C4H5F2NO2 [P21/c]; HSE06+D3(BJ); atomic volume: 9.4 Å3/atom [experimental value: volume 9.49 Å³/atom (293 K, diffraction)]
C2N2O6Se2 [C2/c]; r2SCAN+D3(BJ)-ATM; atomic volume: 14.0 Å3/atom
SnB2O3F2 [P31m]; LDA; compression modulus: 96 GPa
CdZrN2 [I41/amd]; r2SCAN; C13: 133.4 GPa; C33: 193.1 GPa; C44: 104.3 GPa; Poisson's ratio (Voigt–Reuss–Hill average): 0.290; longitudinal acoustic velocity (polycrystalline average): 6.384 km s⁻¹; aggregate shear-wave velocity V_S: 3.474 km s⁻¹
FeCu3C6N6 [P-31m], -1.5% biaxial strain in the (11-20) plane, other dimensions held; PBEsol; N(E) within ~0.4 eV of E_F: 0.484 states/eV per atom; spin polarization near the Fermi level: -31.94 %; largest single-site spin moment (m_max): 0.472 μB
3R-TaS2 [R3m], under biaxial strain of -0.5% in the (0001) plane; BEEF-vdW; atomic volume: 20.9 Å3/atom [experimental value: unstrained TaS2 (Fmm2): volume 35.06 Å³/atom (diffraction)]
PbS [P63mc]; r2SCAN0; theoretical lowest direct bandgap: 1.637 eV [experimental value: PbS (rocksalt, Fm-3m): smallest direct gap 0.41 eV (300 K)]
CH4N2O [Pnma], under an applied pressure of 6 GPa; TASK; theoretical lowest direct bandgap: 6.319 eV